Simulation summary

* W2MoS3Se3, sheet: GFN1-xTB (tight binding) calculated band gap 1.84 eV
* TaTe₄ (space group C2/c, No. 15), bismuth replacing tantalum, 1 in every 6 substituted: PET-MAD-S 1.6 (machine-learned potential) substitution energy 1.88 eV
* zircon-type ZrSiO₄: PET-OMAD-S (machine-learned potential) volume 10.9 Å³ per atom; vs experimental value: volume = 10.90 Å³/atom (diffraction)
* CrMnAlSb (space group P2₁, No. 4): PBE shortest distance between two atoms 2.512 Å
* 4H-GeC, boron replacing germanium (site 2 of 2), doped at 1 in 16, biaxially strained by -2% in the (0001) plane: PBEsol lattice constant a 3.157 Å, lattice constant c 10.55 Å, mean distance from the doped site to its 4 nearest neighbours 1.749 Å, change in volume per atom -1.092 %
* MgZrInC (space group P6̄m2, No. 187): r2SCAN+rVV10 density of states within about 0.4 eV of the Fermi level 0.257 states/eV per atom
* Mg4HfZrO8 (space group C2/m), neutral Hf-on-Mg antisite (6-fold site), 28-atom cell, from the pure elements: PBEsol formation energy 1.41 eV
* Al5Ga3N8 (space group Cm): PET-MAD-S 1.6+D3(BJ) (machine-learned potential) energy of mixing from GaN and AlN in the P63mc structure 0.165 meV/atom